Simulation summary

With PBE+D3(BJ), we obtain for a 2D sheet of HfSSe (No. 10) (layer count 2) an electron affinity of 5.21 eV. With HSE06@PBE, we obtain for zinc monoselenide (110) (6.1 Å thin film) an electron affinity of 3.58 eV. In the lab, it shows an electron affinity of 4.12 eV ((110) face, photoemission ionisation energy minus band gap). With DFT (PBEsol), we obtain for a 2D sheet of Al4Ga2TeSe5 (remark: doubtful) an electron affinity of 4.03 eV. Calculations on the (11-20) surface of InGaAs2 (P3m1) (8.4 Å film) with PBE+D3(BJ) yield an electron affinity of 3.86 eV. With DFT (PBE), we obtain for a 2D sheet of zirconium disulphide an electron affinity of 5.50 eV. With HSE06 hybrid DFT, we obtain for a 2D sheet of platinum disulphide (No. 164) (layer count 3) an electron affinity of 4.76 eV. Calculations on a (100) thin film of Li2VAlO4 (film thickness ~10 Å, plane indexed on the ordered lattice) with DFT (PBEsol) yield an electron affinity of 2.42 eV. With DFT (PBE), we obtain for a 2D sheet of nickel thiogallate an electron affinity of 4.30 eV.